DFT results

[DFT-PBEsol] Zn4SiGeO8 (space group F-43m): formation energy from the elements = -1.80 eV per atom
[DFT (r2SCAN)] Mn2CoSn (space group F-43m), +2.4% uniaxial strain along [111]: unit-cell edge length a = 6.226 angstrom, ρ_calc = 7.919 g/cm³, mean NN distance = 2.668 angstrom, shortest Sn–neighbor distance in the first coordination shell = 2.682 angstrom, longest Sn–neighbour distance in the first coordination sphere = 2.736 angstrom, average Poisson strain = -0.688 %; vs measured: unstrained Mn2CoSn (F-43m): a = 6.059 Å (polycrystal, powder XRD)
[HSE06+D3(BJ)] rhombohedral ordered In₀.₇₅Ga₀.₂₅Se (space group R3m, no. 160), (0001) in-plane biaxial strain of +3%: mean atomic volume = 28.0 Å3/atom
[SCAN] monoclinic La₂SbTe (space group C2/m, no. 12): electronic DOS in a window of about ±0.4 eV centered on the Fermi energy = 0.463 states/eV per atom
[r2SCAN+rVV10] tetragonal RuNb₂ (space group I4/mcm, no. 140): electronic DOS in a window of about ±0.2 eV centered on the Fermi energy = 0.977 states/eV per atom
[PET-MAD-S 1.6 (machine-learned potential)] Sn2PbSSeTe (space group I4mm): softest optical mode frequency at q = 0 (negative if unstable) = -73.60 cm^-1
[SevenNet-l3i5+D3(BJ) (machine-learned potential)] trigonal SnHf₂S₄Se₂ (space group P3m1, no. 156): softest optical mode frequency at q = 0 (negative if unstable) = 21.51 cm^-1
[DFT (r2SCAN)] Cs2Bi2O5 (space group P1), -2.25% uniaxial strain along [100]: mean atomic volume = 22.8 Å3/atom